BiAsO3 (P21/c) was studied in DD-RSH-CAM with spin-orbit coupling, where its theoretical VBM–CBM gap equals 3.9 eV. potassium hydride (P6$_{3}$/mmc) was studied in DFT-HSE06, where its theoretical VBM–CBM gap equals 4.3 eV. Within r2SCAN+rVV10, Bi$_{9}$InSb$_{2}$ (P$\bar{3}$m1) is found to have a density of 9.56 g cm⁻³, an energy relative to competing phases of 72 meV per atom, a cohesive energy per atom of 2.56 eV atom⁻¹ and a total density of states (TDOS) at E$_{F}$ of 0.53 per eV per atom. MnRhTe (F-43m) was studied in DFT-r2SCAN, where its largest local moment equals 4.06 μB, its J$_{s}$ equals 0.83 T, its absolute value of the spin polarization at E$_{F}$ equals 65 % and its energy advantage of parallel spin alignment over the best alternative arrangement equals 21 meV per magnetic atom. Within AMSET without the carriers' screening of phonons (r2SCAN's bands fitted to HSE06's, with spin-orbit coupling), GaGe2SbTe6 (P-31c) is found to have a p-type conductivity at p = 10¹⁹ cm⁻³ and 600 K (AMSET) of 17 S/cm and a μ$_{p}$ from AMSET at 600 K and 10¹⁹ holes/cm³ of 11 cm²/Vs. Ag4NiMnAl2O8 (P2/m) was studied in r2SCAN+U, where its average volume per atom equals 11 A^3/atom. Al$_{4}$Mg$_{2}$Ca$_{3}$Si$_{4}$P$_{2}$ (P$\bar{3}$m1) was studied in DFT-r2SCAN, where its density equals 2.35 g cm⁻³, its energy relative to competing phases equals 3 meV per atom, its cohesive energy per atom equals 3.91 eV atom⁻¹ and its total density of states (TDOS) at E$_{F}$ equals 0.05 per eV per atom. Bi$_{8}$Cu$_{3}$LiTe$_{2}$ (R3m) was studied in HSE06, intrinsic part, bands filled at 300 K, where its spin-Hall conductivity (SHC) at the HSE06 level equals 401 ħ/e S/cm and its SHC for spin along the spin-current direction (HSE06) equals 637 ħ/e S/cm. Within r2SCAN+rVV10, the (11-22) surface of KZnAs (P-6m2) is found to have a surface energy of 0.6 J/m². Within DFT-r2SCAN, RuPaGe (Cmcm) is found to have a density of 11.95 g cm⁻³, an energy relative to competing phases of 44 meV per atom, a cohesive energy per atom of 6.17 eV atom⁻¹ and a total density of states (TDOS) at E$_{F}$ of 0.73 per eV per atom. CaCu2Si2 (I4/mmm) was studied in DFT-r2SCAN, where its room-temperature resistivity equals 9 μΩ cm. Within DFT-r2SCAN, actinium sesquioxide (Cmcm) is found to have a formation energy from the elements of -3.6 eV atom⁻¹. BiMgSb$_{2}$ (R$\bar{3}$m) was studied in r2SCAN+rVV10, where its modulus of elasticity in shear equals 15 GPa and its E equals 42 GPa. Bi$_{28}$Sn$_{11}$Sr$_{28}$K$_{4}$ (P$\bar{4}$) was studied in Boltzmann equation in r2SCAN+rVV10, where its proportion of κ$_{lat}$ due to interband phonon tunnelling at 300 K (r2SCAN with vdW interactions) equals 52 %, its ratio of largest to smallest principal lattice thermal conductivity at 300 K from the phonon Boltzmann equation at the r²SCAN level equals 1.06, its smallest principal value of the lattice thermal conductivity tensor at 300 K from the Boltzmann transport equation with r²SCAN equals 0.26 W/m-K, its mean phonon Γ/ω (r2SCAN+vdW, 300 K) equals 4.2 % and its κ$_{l}$,avg (300 K, phonon BTE, r2SCAN) equals 0.27 W/m-K. Within DFT-r2SCAN, NbTi$_{6}$CN$_{6}$ (R3m) is found to have an average volume per atom of 10 A^3/atom. Within DFT-HSE06, SnNaP (P6$_{3}$mc) is found to have a theoretical VBM–CBM gap of 1.1 eV. As measured, it has an optical gap of 0.95 eV (from a Tauc plot for an indirect gap, at an unstated temperature, by diffuse reflectance). Within r2SCAN+rVV10, ZnLiPSe$_{4}$ (I$\bar{4}$) is found to have a theoretical E$_{g}$ (direct) of 2.41 eV. Within DFT-r2SCAN, K3NaBaW3O12 (Ia-3) is found to have a compression modulus of 34 GPa. Within SCAN, CuGe3Si (P-3m1) is found to have a density of 5.23 g cm⁻³ and a total density of states (TDOS) at E$_{F}$ of 0.07 per eV per atom. Within r2SCAN+U, orthoferrite samarium ferrite (Pnma) is found to have a modulus of elasticity in shear of 88 GPa and an E of 228 GPa. scheelite-type calcium wolframate was studied in DFT-HSE06, where its lattice contribution to the a-axis thermal conductivity at 300 K (HSE06 + BTE) equals 2.41 W/m-K, its κ$_{L}$ along b at 300 K (BTE, HSE06) equals 2.41 W/m-K, its lattice part of the thermal conductivity parallel to c at 300 K (Boltzmann transport theory, HSE06 hybrid DFT) equals 2.30 W/m-K, its κ-weighted median phonon MFP (HSE06, BTE, 300 K) equals 7.5 nm, its κ$_{L}$,avg (300 K, isotopically pure, BTE, HSE06) equals 2.38 W/m-K and its HSE06-BTE ratio of four-phonon to total scattering for heat-conducting modes at T = 300 K equals 5.9 %. In experiments on it, the thermal conductivity is 4.6 W/(m K) (single crystal). Na3Se4 (C2) was studied in r2SCAN+rVV10 with the gap of HSE06, with independent particles, where its extinction coefficient k of the film at 193 nm equals 1.08 and its Re(ñ) of the film at 193 nm equals 2.13. cubic Li3Bi (Fm-3m) (temperature: 300, bands: hse06, carriers: electrons, doping: 19) was studied in perturbation theory (r2SCAN), where its AMSET input high-frequency relative permittivity equals 10.6. La3Cu3Bi2Sb2 (I213) was studied in r2SCAN+rVV10, where its average volume per atom equals 24 A^3/atom.